Calculated properties

- EuMnAlIn$_{2}$ in P4/mmm: DFT-r2SCAN (remark: doubtful) formation energy per atom -0.15 eV/atom
- Cs$_{2}$CoSeSF in Cm: r2SCAN+rVV10 formation energy per atom -1.42 eV/atom
- WSSe in Pm: r2SCAN+D3(BJ) unit cell dimension a 5.595 Å, unit cell dimension b 3.233 Å, lattice parameter c 12.79 Å, crystallographic density D$_{x}$ 8.469 g/cc, mean distance to the closest neighbouring atom 2.446 Å, conventional unit cell angle β 90.43 deg
- CdZn$_{3}$O$_{4}$ in R-3m, (0001) plane strained biaxially by -1%: DFT-HSE06 calculated E$_{gap}$ 1.93 eV [observed: CdZn3O4 (alloy, P63mc): band gap 2.46 eV (film, near-band-edge luminescence)]
- PtSSe in P3m1, [11-20] axis strained uniaxially by -0.5%: r2SCAN+D3(BJ) volume 19.8 A^3/atom
- melilite-type Ca$_{2}$ZnGe$_{2}$O$_{7}$: DFT-PBEsol volume 13.6 A^3/atom [observed: volume 13.66 Å³/atom (diffraction)]
- V$_{4}$InAlC$_{2}$ in P-6m2, under 6 GPa: WC density of states within about 0.2 eV of the Fermi energy 0.597 states/eV per atom
- α-Ga4GeO8 in C2/m: DFT-r2SCAN shortest O–X distance (X in the first shell) 1.826 Å, maximum first-shell O–neighbour separation r$_{max}$ 2.081 Å
- NbWB$_{2}$ in Amm2: DFT-PBEsol (remark: doubtful: it relaxed to a cell whose proportions differ from the given one's by over 8%) density of states within about 0.4 eV of the Fermi energy 0.350 states/eV per atom
- Ge$_{2}$ZnO$_{3}$ in P2$_{1}$/m: rev-vdW-DF2 directionally averaged hole effective mass (harmonic mean) 1.162 m0
- Ba$_{2}$Cu$_{2}$Cd$_{2}$O$_{5}$ in C2/m: SevenNet-0 (machine-learned potential) modulus of rigidity (Hill average) 25.22 GPa, Young's modulus (Voigt–Reuss–Hill average) 68.30 GPa, Poisson's ratio ν$_{H}$ in the Hill approximation 0.354, polycrystalline P-wave velocity 4.094 km/s, transverse acoustic velocity v$_{T}$ in polycrystalline form 1.947 km/s, Θ$_{D}$ (elastic) 258.6 K
- NbMn$_{2}$Te$_{6}$ in C2/m, (010) plane strained biaxially by -1.6%: r2SCAN+rVV10 density of states within about 0.2 eV of the Fermi energy 0.567 states/eV per atom, near-E$_{F}$ spin polarization 5.49 %, largest atomic spin magnetic moment 3.288 μ_B